First-principles data

Within GGA-PBE, rock-salt rubidium chloride (under 6 GPa) is found to have a calculated minimum direct energy gap of 5.700 eV. As measured, RbCl (Fm-3m) at ambient pressure has a band gap of 8.3 eV.
ZrWO5 (I4mm) (at 5 GPa) was studied in GGA-PBE, where its calculated minimum direct energy gap equals 1.423 eV.
Within r²SCAN, GeBi2Sb2Te7 (P3m1) (under +1.5% shear between [1-100] and [0001]) is found to have a calculated minimum direct energy gap of 0.414 eV.
Within GLLB-SC, Ge5Si11 (Pm) is found to have a calculated minimum direct energy gap of 0.943 eV.
K2PdC2 (P-3m1) (biaxially strained by -2.25% in the (10-10) plane, cell otherwise fixed) was studied in r²SCAN, where its calculated minimum direct energy gap equals 1.446 eV. Experimentally, unstrained K2PdC2 (P-3m1) has a smallest direct gap of 2.55 eV (powder, diffuse reflectance).
Sn3PtS7Se (R3m) (+1% uniaxial strain along [0001]) was studied in HSE06@PBE, where its calculated minimum direct energy gap equals 1.518 eV.
WMoSe4 (P-6m2) was studied in GW (G0W0@PBEsol), where its calculated minimum direct energy gap equals 1.762 eV. Experimentally, WMoSe4 (alloy, P63/mmc) has a smallest direct gap of 1.56 eV (optical absorption at room temperature).
Within HSE, a sheet of MoS2 is found to have a calculated minimum direct energy gap of 2.224 eV.
potassium antimonide (P6_3/mmc) was studied in HSE06@PBE, where its calculated minimum direct energy gap equals 1.006 eV. In the lab, K3Sb (P63/mmc) shows a band gap of 1.1 eV (α).
Within r²SCAN, Pb3HfSn2O9 (Cmmm) (under 6 GPa) is found to have a calculated minimum direct energy gap of 3.202 eV.
Within HSE06@PBE, SnSi3O8 (P3) (-1.5% biaxial strain in the (0001) plane) is found to have a calculated minimum direct energy gap of 5.386 eV.
Mo2Se3Te (P3m1) (biaxially strained by +1.5% in the (0001) plane, cell otherwise fixed) was studied in PBE+D3(BJ), where its calculated minimum direct energy gap equals 0.959 eV. When Mo2Se3Te (alloy, P63/mmc) is measured, the optical gap is 1.42 eV (1 layer, photoluminescence peak).
InAlAs2 (Pmn2_1) was studied in GW (G0W0@PBE), where its calculated minimum direct energy gap equals 1.296 eV.
Within PBE+D3(BJ), ScSbSe2Te (R3m) (uniaxially strained by +2.25% along [1-100], zero transverse strain) is found to have a calculated minimum direct energy gap of 0.642 eV.
LaYAlGaO6 (R3) (-1.5% biaxial strain in the (0001) plane) was studied in GGA-PBE, where its calculated minimum direct energy gap equals 4.961 eV.
In6Ga2Te3Se5 (Pm) was studied in HSE06@PBE, where its calculated minimum direct energy gap equals 0.753 eV.
BaPbTi2O6 (Pmm2) was studied in HSE, where its calculated minimum direct energy gap equals 3.421 eV.
Within PBE0, calcium titanate (P4mm) (same cell size and shape as PbTiO3) is found to have a calculated minimum direct energy gap of 5.120 eV. When unstrained CaTiO3 (orthorhombic perovskite, Pnma) is measured, the smallest direct gap is 3.5 eV (Gamma-Gamma, approximate).
GaNbC2 (P63mc) (+1.5% biaxial strain in the (11-20) plane) was studied in HSE06@PBE, where its calculated minimum direct energy gap equals 1.454 eV.
Within r2SCAN+D3(BJ)-ATM, ZrPtS4 (P2/m) ((100) biaxial strain, ε = -1.6%) is found to have a calculated minimum direct energy gap of 1.112 eV.
rutile zinc fluoride (under uniaxial strain of -1.5% in the [001] direction) was studied in GW (G0W0@PBE), where its calculated minimum direct energy gap equals 7.039 eV. When unstrained ZnF2 (P42/mnm) is measured, the band gap is 7.0 eV.
In2AlN3 (P-3m1) was studied in LDA, where its calculated minimum direct energy gap equals 1.220 eV.
Within HSE, GaB3N2P2 (Pmm2) (under 8 GPa) is found to have a calculated minimum direct energy gap of 1.401 eV.
cubic ruthenium tetroxide was studied in HSE06@PBE, where its calculated minimum direct energy gap equals 3.712 eV.